We ran DFT-LDA on In2BSb3 (I-4m2) (remark: without LO-TO splitting) and found that its highest Γ-point phonon frequency is 466 1/cm.
We ran DFT (PBEsol) on ScInY2O6 (R3) (remark: doubtful) and found that its hole effective mass mh* harmonically averaged over directions is 2.931 m₀.
We ran r2SCAN meta-GGA on FeCr2Se4 (C2/m) (+3% biaxial strain parallel to (010), zero out-of-plane strain) and found that its density of states within about 0.2 eV of the Fermi energy is 0.892 states/eV per atom, its energy difference ΔE with respect to the unstrained lattice is 19.90 meV atom⁻¹ and its mean biaxial stress (tension positive) is 6.044 GPa.
When NiBi (Fm-3m) (with the lattice vectors of CuBi) is calculated with r2SCAN meta-GGA, the density of states within about 0.2 eV of the Fermi energy is 0.692 states/eV per atom, the ⟨vF⟩ is 8.152 10⁵ m/s and the highest spin moment of any atom is 0.000 Bohr magnetons.
We ran r2SCAN meta-GGA on carobbiite (KF) ((001) plane strained biaxially by +2.4%) and found that its lowest ω_opt(Γ) (< 0 if imaginary) is 161.0 1/cm.
We ran SevenNet-0 (machine-learned potential) on RuCo2NiSi8 (C2/m) and found that its Voigt–Reuss–Hill shear modulus is 14.44 GPa, its modulus of elasticity (Hill average) is 41.98 GPa, its Poisson's ratio (Voigt–Reuss–Hill average) is 0.453, its longitudinal sound velocity vl (polycrystalline) is 5.748 km/s, its isotropic aggregate VS is 1.678 km/s and its Debye characteristic temperature from elastic data is 238.9 K.
When NbWMo2S8 (Pmm2) (at p = 6 GPa) is calculated with GFN1-xTB (tight binding), the density of states within about 0.4 eV of the Fermi energy is 0.310 states/eV per atom.
We ran DFT (PBE) on CaMg4Sc (P-6m2) and found that its density of states within about 0.4 eV of the Fermi energy is 0.941 states/eV per atom.
We ran DFT (PBEsol) on Y6ScAlN8 (C2/m) (uniaxial strain ∥ [001]: -1%) and found that its energy difference ΔE with respect to the unstrained lattice is 1.147 meV atom⁻¹ and its σ_uniaxial (tensile > 0) is -2.704 GPa.
We ran DFT (PBEsol) on TaMnB2 (Amm2) ((010) plane strained biaxially by -0.75%) and found that its volume per atom is 9.6 Å³ per atom.
We ran r2SCAN+D3(BJ)-ATM on Al3AsSb2 (P3m1) and found that its hole effective mass mh* harmonically averaged over directions is 0.281 m₀, its Voigt–Reuss–Hill shear modulus is 34.85 GPa, its modulus of elasticity (Hill average) is 88.12 GPa, its stiffness matrix element C11 is 112.5 GPa and its stiffness matrix element C12 is 40.95 GPa.
We ran r2SCAN+rVV10 on CdCr2S4 thiospinel and found that its theoretical electronic band gap is 1.27 eV. Experiment gives CdCr2S4 (Fd-3m) an optical gap of 1.6 eV (spinel, 298 K).
We ran MACE-MPA-0 (machine-learned potential) on GaInO3 (R3) and found that its enthalpy of formation is -1.76 eV/atom.
We ran SevenNet-l3i5 (machine-learned potential) on CdZnO2 (P3m1) and found that its enthalpy of formation is -1.18 eV/atom.
We ran DFT (PBEsol) on AgCu3Ni2Sn2 (Pm) ((001) plane strained biaxially by +2%) and found that its largest Ni–ligand distance in the first coordination shell is 2.880 angstrom and its ε⊥ (normal to the (001) plane) is -2.009 %.
When H2O (Cmc21) is calculated with DFT-LDA, the volume per atom is 8.4 Å³ per atom. In experiments on it, the volume is 10.72 Å³/atom (diffraction).